Simulation summary

1T-chromium disulfide
functional: r²SCAN+rVV10
energy of exfoliation: 31.26 meV/Å^2

Sb3Se4 in C2/m
functional: r²SCAN+D4
bulk modulus B0: 29 GPa

AlSrSiN3 in P21
functional: DFT-r2SCAN
calculated density: 4.18 g/cm^3
energy above the convex hull of competing phases: 6 meV/atom
atomization energy per atom: 5.54 eV atom⁻¹
measured: AlSrSiN3 (orthorhombic, Cmc21): density 4.145 g/cm³ (calculated from X-ray cell)

Ba3Si4P6 in P21/m
functional: DFT-r2SCAN
calculated density: 3.72 g/cm^3
energy above the convex hull of competing phases: -1 meV/atom
atomization energy per atom: 4.29 eV atom⁻¹

ZrCoGe in Pnma, (101) surface
functional: RPBE
remark: on (101), O next to Zr, H to Co and Zr
RPBE activation energy for H2O* dissociation: 0.15 eV
H2O dissociation TS energy (RPBE): -0.548 eV
RPBE energy of H2O fragments coadsorbed on neighboring sites: -2.15 eV

Zr2CoNi in Fm-3m
functional: DFT-r2SCAN
bulk modulus B0: 136 GPa

MgZn2-type Al2Hf, (0001) surface
functional: DFT-r2SCAN
remark: on the Hf side of (0001), next to Hf
r2SCAN E_act for CH4_ads dissociation: 0.85 eV
r²SCAN barrier height Eb for dissociative chemisorption of gaseous CH4: 0.534 eV
r²SCAN co-adsorption energy of adjacent CH4 fragments: -0.45 eV
r2SCAN TS energy for CH4 dissociation relative to the gas-phase molecule and clean surface: 0.53 eV

scheelite-type YVO4 in I41/a
functional: r²SCAN+rVV10
volume per atom: 11.7 Å³/atom
measured: YVO4 (I41/amd): volume 13.28 Å³/atom (diffraction)

orthorhombic dicalcium stannide
functional: DFT-HSE06
theoretical band gap: 0.39 eV
measured: band gap 0.9 eV (298 K)

InCr(BO3)2 in R-3
functional: r²SCAN+U+rVV10
G-modulus: 98 GPa
Young modulus: 252 GPa

Li2BeGeO4 in I-4
functional: DFT-r2SCAN
bulk modulus B0: 110 GPa

Zn2HgSe3 in Cc, (0 1 0) surface
functional: the study of adsorption in HSE06 (starting from r²SCAN+rVV10's structures)
energy of oxygen adsorption with the Heyd–Scuseria–Ernzerhof (HSE06) functional: 2.57 eV
energy of sulfur adsorption with the Heyd–Scuseria–Ernzerhof (HSE06) functional: 0.94 eV
HSE06 adsorption energy of O relative to that of S: 1.63 eV

HgCu2GeTeSe3 in Cm
functional: r²SCAN+rVV10
G-modulus: 23 GPa
Young modulus: 62 GPa

GdNaI4 in P2/c
functional: DFT-r2SCAN
formation energy per atom: -1.55 eV atom⁻¹

B20 CoSi in P213
functional: DFT-r2SCAN
bulk modulus B0: 247 GPa
measured: bulk modulus 207 GPa

BaMgBO3F in P-6
functional: DFT-HSE06
theoretical band gap: 5.97 eV

Zr2PbO2 in I4/mmm
functional: r²SCAN+rVV10
volume per atom: 16.1 Å³/atom

PdSc2Ge in P21/m
functional: DFT-r2SCAN
total magnetic moment per atom: 0.00 Bohr magnetons per atom

Cd5Se4S in P3m1, P_S
functional: the study of a defect (r²SCAN+rVV10, along one configuration coordinate)
FWHM of the defect emission band at 300 K: 0.26 eV
Huang-Rhys factor of the defect: 10.2

Ni8Zn7MgO16 in R-3m, temperature: 300, mass of: Mg, mass: 40.1
functional: Boltzmann equation in r²SCAN+U, with Mg's mass set to 40.1
remark: without scattering by spins
κ_lat,b(300 K) from r²SCAN+U BTE calculations with the mass of one atomic species changed: 10.69 W/(m K)
phonon thermal conductivity in the c direction at 300 K from the BTE with r2SCAN+U force constants and an artificial mass for one element: 11.40 W/(m K)

InAgTi4 in Cmmm
functional: DFT-r2SCAN
formation energy per atom: -0.14 eV atom⁻¹

GaInRh2 in P4/mmm
functional: DFT-PBEsol
total magnetic moment per atom: 0.00 Bohr magnetons per atom

SnZn2S4 in I-42m
functional: DFT-HSE06
theoretical band gap: 2.80 eV

BaSi4O9 in P-6c2, face: (1 1 2)
functional: a learned potential, on slabs that it relaxed and DFT didn't
area-weighted surface energy of the Wulff shape (MLIP-relaxed slabs, no DFT relaxation): 1.339 J m⁻²
area fraction of the dominant facet family in the Wulff shape (MLIP-relaxed slabs, no DFT relaxation): 85 %
flatness of the equilibrium crystal shape from slabs relaxed with a machine-learning potential rather than DFT: 1
Wulff shape elongation (MLIP-relaxed slabs, no DFT relaxation): 1.02
sphericity Ψ of the Wulff construction from slabs optimized with a machine-learned interatomic potential and not with DFT: 0.92
Wulff area fraction of {112} from slabs relaxed with a machine-learned potential and not with DFT: 85 %

Y5Ir2Te2 in Cmce, (100) surface
functional: RPBE
energy of hydrogen adsorption with the revised Perdew–Burke–Ernzerhof (RPBE) functional: -0.48 eV
CH3 adsorption energy (RPBE): 0.67 eV
RPBE adsorption energy of H relative to that of CH3: -1.16 eV

Sr2Nb2O7 in Cmc21, (010) surface
functional: DFT-r2SCAN
ionisation energy: 6.85 eV

IrNiHf4 in I422
functional: DFT-r2SCAN
surface energy γ of the lowest-energy face in its most stable termination: 1.99 J m⁻²
work function ϕ of the energetically favoured termination of the easiest-to-form crystal face: 3.37 eV

Ni5SiB in P4/nbm, (0 0 1) surface, no spin
functional: DFT-r2SCAN
E_surf: 2.13 J m⁻²

La2GeS in R-3m
functional: DFT-r2SCAN
volume per atom: 28.6 Å³/atom

OsYB2 in Pnma
functional: DFT-r2SCAN
volume per atom: 12.4 Å³/atom

tetragonal iron(II) selenide
functional: r²SCAN+rVV10
theoretical direct band gap: 0.66 eV

Sc2GeTe4 in C2/m, (100) surface
functional: band alignment in G0W0 (on r²SCAN's bands)
IP (G0W0): 5.37 eV
E_vac − E_CBM (G0W0, most stable face): 4.50 eV